In the lab, Cu (Fm-3m) shows a bulk modulus of 140 GPa (293 K, soft). At the DFT-PBEsol level, fcc copper shows a compression modulus of 165 GPa.

In the lab, unstrained NiSi (Pnma) shows a volume of 12.15 Å³/atom (diffraction). According to DFT-PBEsol, MnP-type nickel monosilicide (Pnma) (+1.2% biaxial strain in the (001) plane) has an average volume per atom of 11.9 A^3/atom.

At the DFT-PBEsol level, Pb2TiSnO6 (Pmm2) (+3.6% shear strain between [010] and [001]) shows a calculated VBM–CBM gap of 2.17 eV.

According to BLYP, an atomically thin sheet of BiSbTe3 has an average in-plane Young's modulus Y_2D of 49.49 N/m.